EAM (force field) predicts that TaPt [Cmcm] (-3% biaxial strain in the (010) plane) has an average volume per atom of 17 A^3/atom.
PET-MAD-S 1.6 (machine-learned potential) gives ordered NbAs<sub>0.25</sub>P<sub>0.75</sub> [Pmm2, no. 25] (under biaxial strain of -1.5% in the (001) plane) an energy relative to the unstrained structure of 7.093 meV/atom and an average in-plane stress (tensile positive) of -4.744 GPa.
MACE-MPA-0 (machine-learned potential) gives Pb<sub>2</sub>ZnS<sub>3</sub> [Immm, no. 71] (remark: without LO-TO splitting) a highest optical phonon frequency at Γ of 228 1/cm.
r²SCAN gives magnesium polonide (MgPo) [F-43m, no. 216] an ε<sub>s</sub> of 8.
HSE gives AcCuTeO<sub>6</sub> [P312, no. 149] ([11-20]–[0001] shear strain: +3.6%) a softest optical mode frequency at q = 0 (negative if unstable) of 87.04 1/cm.
GGA-PBEsol gives HfTaNbC2 [Imm2] (-2% biaxial strain in the (001) plane) an average volume per atom of 13 A^3/atom.
r²SCAN predicts that PbRu2O6 [P-31m] (remark: without LO-TO splitting) has a highest optical phonon frequency at Γ of 626 1/cm.
PET-OMat-S (machine-learned potential) predicts that ZrCuSi2 [P4/nmm] (remark: without LO-TO splitting) has a highest optical phonon frequency at Γ of 350 1/cm.
TPSS predicts that silver aluminum oxide (AgAlO<sub>2</sub>) [I-42d, no. 122] has an average volume per atom of 13 A^3/atom. As measured, AgAlO2 (P63/mmc) has a volume of 11.09 Å³/atom (diffraction).
DFT-LDA gives GeSiCSn [P-4m2, no. 115] (remark: doubtful: it includes the strain energy of another functional's geometry) a ΔE<sub>f</sub> of 0.5 eV/atom.
r²SCAN gives MgCd<sub>3</sub>SeTe<sub>3</sub> [Pmm2, no. 25] (uniaxial [010] strain of +2%) a cell length a of 4.641 angstrom, a b lattice parameter of 4.560 angstrom, a lattice parameter c of 12.54 angstrom, a crystallographic density D<sub>x</sub> of 5.152 g cm⁻³, an average distance from each atom to its closest neighbor of 2.761 angstrom and a minimum distance from Cd to its nearest neighbors of 2.703 angstrom.
PET-MAD-S 1.6 (machine-learned potential) gives Li4RaSb2 [R-3m] a ΔE<sub>f</sub> of -0.9 eV/atom.
vdW-DF-cx predicts that Ba<sub>2</sub>PdCuP<sub>2</sub> [P-6m2, no. 187] has a DOS within ~0.2 eV of E<sub>F</sub> of 0.307 states/eV per atom.
PET-MAD-S 1.6 (machine-learned potential) gives FrTlIBr [P2/m, no. 10] (remark: doubtful: it relaxed to a cell whose proportions differ from the given one's by over 8%) an arithmetic mean of the Voigt and Reuss shear moduli of 4.29 GPa, an isotropic Young's modulus in the Voigt–Reuss–Hill (VRH) scheme of 11.49 GPa, a highest Gamma-point phonon wavenumber of the calculated cell of 73.57 1/cm, a mixing enthalpy with respect to R-3m FrTlBr<sub>2</sub> and R-3m FrTlI<sub>2</sub> of 14.87 meV/atom, a Hill-averaged Poisson ratio of 0.338 and a polycrystalline P-wave velocity of 1.784 km/s.
r²SCAN predicts that Sc2AlN3 [P2/m] has a polycrystalline transverse sound velocity of 6.350 km/s and a Debye temperature (elastic) of 952.8 K.
PBE0@PBE gives nitrate of potash (KNO<sub>3</sub>) [R3m, no. 160] a calculated lowest direct bandgap of 5.968 eV.
r²SCAN predicts that CaTe [F-43m] has a cell length a of 7.090 angstrom, a crystallographic density D<sub>x</sub> of 3.124 g cm⁻³, an average distance from each atom to its closest neighbor of 3.070 angstrom and an average distance between Ca and its 4 nearest neighbours of 3.070 angstrom. When CaTe (B1, Fm-3m) is measured, the density is 4.33 g/cm³.
GGA-PBEsol predicts that RaHfO<sub>3</sub> [Pm-3m, no. 221] has an incompressibility of 167 GPa.
r²SCAN gives TlAlPAs [P3m1, no. 156] a calculated band-gap energy of 0.1 eV.
rVV10 gives AsBi3P2 [Cm] (remark: doubtful: the cell and its end members may not have kept one structure) a mixing enthalpy with respect to Cm AsP<sub>5</sub> and Cm AsBi<sub>5</sub> of 52.47 meV/atom.
GGA-PBEsol predicts that KCdSbCl<sub>6</sub> [P312, no. 149] (under biaxial strain of -1% in the (0001) plane) has an ε<sub>s</sub> of 11.
r²SCAN+rVV10 gives Sc<sub>2</sub>GeSb<sub>2</sub>Te<sub>7</sub> [P-3m1, no. 164] (under biaxial strain of -1% in the (0001) plane) an energy relative to the unstrained structure of 1.658 meV/atom and an average in-plane stress (tensile positive) of -0.871 GPa.
HSE gives ZrCo<sub>2</sub>Sb<sub>2</sub> [I4/mmm, no. 139] an average volume per atom of 18 A^3/atom.
GGA-PBEsol predicts that In<sub>5</sub>N<sub>2</sub>PSb<sub>2</sub> [Imm2, no. 44] has an average volume per atom of 23 A^3/atom.
PET-OMat-S (machine-learned potential) gives Cs<sub>2</sub>AuCdI [P4/nmm, no. 129] a softest optical mode frequency at q = 0 (negative if unstable) of 15.63 1/cm.
PET-OMAD-S (machine-learned potential) gives PdPtZn10 [C2/m] an incompressibility of 119 GPa.
DFT-LDA gives lanthanum digermanide (LaGe<sub>2</sub>) [I4<sub>1</sub>/amd, no. 141] (fixed LaSi<sub>2</sub> cell) a softest optical mode frequency at q = 0 (negative if unstable) of 73.43 1/cm.
HSE gives CuGa2AsSeS [C2221] (remark: doubtful: it includes the strain energy of another functional's geometry) a mixing enthalpy with respect to I-4m2 CuGa<sub>2</sub>AsSe<sub>2</sub> and I-4m2 CuGa<sub>2</sub>AsS<sub>2</sub> of -0.161 meV/atom.
r²SCAN predicts that defect chalcopyrite cadmium aluminum selenide [I-4, no. 82] has a crystallographic density D<sub>x</sub> of 4.389 g cm⁻³, an average distance from each atom to its closest neighbor of 2.437 angstrom, a cell length a of 5.820 angstrom, a lattice parameter c of 10.77 angstrom and a mean Cd-site bond distance (CN = 4) of 2.659 angstrom. Experimentally, CdAl2Se4 (I-4) has a density of 4.54 g/cm³ (tetragonal, chalcopyrite type, calculated from X-ray cell) and a = 5.747, c = 10.68 Å (defect chalcopyrite, 298 K).
HSE predicts that BaAl<sub>4</sub>GeSi<sub>2</sub> [P4/mmm, no. 123] has an average volume per atom of 22 A^3/atom.
HSE predicts that InScGaB<sub>2</sub>N<sub>5</sub> [Cm, no. 8] has a calculated band-gap energy of 2.6 eV.
MS2 gives MgCu<sub>2</sub>GeO<sub>4</sub> [I-4, no. 82] (remark: doubtful: it includes the strain energy of another functional's geometry) a ΔE<sub>f</sub> of -1.4 eV/atom.